Simulation summary

Calculations on TiSn2Te6 (space group R-3, No. 148) with r2SCAN+rVV10 yield a V/N of 30.6 Å^3/atom.
Calculations on Sr2CdBiSb (space group Cmc21) with PBEsol yield a Debye temperature from elastic constants of 177.7 K.
With HISS, we obtain for TlPbI3 (space group R-3) a frequency of the lowest Γ-point optical mode (negative values denote imaginary frequencies) of 21.55 cm⁻¹.
With LAK, we obtain for Pb4STe3 (space group C2/m) (+1.5% uniaxial strain along [010]) a calculated band gap of 1.15 eV.
Calculations on ordered Mg0.25Cd0.75Se (space group P-43m, No. 215) with r²SCAN yield a V/N of 28.2 Å^3/atom.
With LDA, we obtain for magnesium molybdate (space group C2/c, No. 15) a calculated lowest direct band-gap energy E_dir of 2.789 eV. Experiment gives MgMoO4 (C2/m) an optical gap of 4.97 eV (the energy at which the edge's Urbach tails converge, from 100 to 500 K, by optical absorption, on a single crystal).
With SG4, we obtain for ordered Hg0.4Zn0.6S0.6Te0.4 (space group R3m, No. 160) a V/N of 24.9 Å^3/atom.
With r2SCAN+D3(BJ)-ATM, we obtain for SrAl2Se4 (space group Cccm) a formation enthalpy of -1.48 eV per atom.
Calculations on zincblende beryllium telluride (under uniaxial strain of -1% in the [001] direction) with PBEsol yield a strain energy of 0.541 meV atom⁻¹ and a σ (uniaxial, tension positive) of -0.757 GPa.
With PBEsol, we obtain for Y5N (space group C2/m, No. 12) a V/N of 25.6 Å^3/atom.
Calculations on V2CSn (space group R-3m, No. 166) with SG4 yield a formation enthalpy of -0.44 eV per atom.
Calculations on Ba3GeS5 (space group P-43m, No. 215) with r2SCAN+D3(BJ) yield a harmonic mean of the directional hole effective masses of 1.014 mₑ.
Calculations on MoTa2ZrSi2 (space group Cm, No. 8) with MACE-MPA-0 (machine-learned potential) (remark: without LO-TO splitting) yield a top zone-centre optical mode of 309 cm⁻¹.
With PET-OMat-S (machine-learned potential), we obtain for SnSi5C6 (space group P3m1) a bulk modulus B of 183 GPa.
With PET-MAD-S 1.6 (machine-learned potential), we obtain for MgMo4GeC2 (space group P-6m2, No. 187) a bulk modulus B of 139 GPa.
With B1WC, we obtain for hexagonal cadmium telluride a V/N of 33.9 Å^3/atom. When CdTe (F-43m) is measured, the volume is 34.01 Å³/atom (diffraction).
With B3PW91, we obtain for ordered GaAs0.25Sb0.75 (space group I-42m, No. 121) a calculated lowest direct band-gap energy E_dir of 0.910 eV. When GaAs0.25Sb0.75 (alloy, F-43m) is measured, the band gap is 0.68 eV (polycrystal, 300 K, optical).
With r²SCAN, we obtain for CrCo2Zn (space group Fm-3m) a DOS near EF (about ±0.2 eV) of 1.104 states/eV per atom, a mean Fermi velocity ⟨vF⟩ of 1.614 10⁵ m/s, a spin polarisation in the vicinity of the Fermi level of 19.47 % and a largest local spin magnetic moment μ_spin of 1.034 μ_B.
Calculations on Mg2Cd5STe6 (space group R3m) with r²SCAN yield a conduction-band effective mass of 0.16 mₑ.
Calculations on NbIrCo (space group P63/mmc) (at 12 GPa) with r²SCAN yield a frequency of the lowest Γ-point optical mode (negative values denote imaginary frequencies) of 122.1 cm⁻¹.
With r2SCAN+D3(BJ)-ATM, we obtain for Li6SbO5I (space group F-43m, No. 216) (fixed Li6PO5I cell) a frequency of the lowest Γ-point optical mode (negative values denote imaginary frequencies) of 89.12 cm⁻¹, an average ε∞ of 3.489, a n_avg (long-wavelength limit, mean over directions) of 1.868 and a signed birefringence (nε − nω) of 0.000.
Calculations on MgPb4Te3SSe (space group Cm) with PET-OMAD-S (machine-learned potential) yield a V/N of 29.2 Å^3/atom.
With HSE06, we obtain for NbTaBaO6 (space group Cm, No. 8) (under uniaxial strain of +0.75% in the [001] direction) a calculated band gap of 5.18 eV.
With r²SCAN, we obtain for NbTiPb2O6 (space group P4/mmm, No. 123) (under biaxial strain of -1% in the (001) plane) a DOS near EF (about ±0.2 eV) of 0.235 states/eV per atom, a strain energy of 3.061 meV atom⁻¹ and an average of the two in-plane principal stresses (tension taken as positive) of -3.926 GPa.
Calculations on BiIn2SbS2 (space group Cm, No. 8) (under uniaxial strain of -3% in the [010] direction) with r2SCAN+D3(BJ) (remark: without LO-TO splitting) yield a top zone-centre optical mode of 282 cm⁻¹.
Calculations on Zn3Ba2 (space group P-3m1, No. 164) with PBEsol (remark: without LO-TO splitting) yield a top zone-centre optical mode of 194 cm⁻¹.
Calculations on Cs6OSe2 (space group P-3m1, No. 164) with PBEsol yield a formation enthalpy of -1.08 eV per atom.
Calculations on Cd2OTe (space group I-42d, No. 122) (+3% biaxial (001) strain at constant perpendicular cell length) with PBEsol (remark: without LO-TO splitting) yield a top zone-centre optical mode of 360 cm⁻¹.
With PBEsol, we obtain for In3B2P2Sb3 (space group R3m, No. 160) a formation enthalpy of 0.39 eV per atom.
With PBEsol, we obtain for ordered Rb0.5Cs0.5ScSe2 (space group P-6m2, No. 187) (remark: without LO-TO splitting) a top zone-centre optical mode of 285 cm⁻¹.
With HISS, we obtain for Ni4W (space group R-3m, No. 166) (fixed WPd4 cell) a net spin moment of 0.76 μB per atom.
With PBEsol+U, we obtain for Ba3SiS4O (space group R3m, No. 160) a V/N of 27.0 Å^3/atom.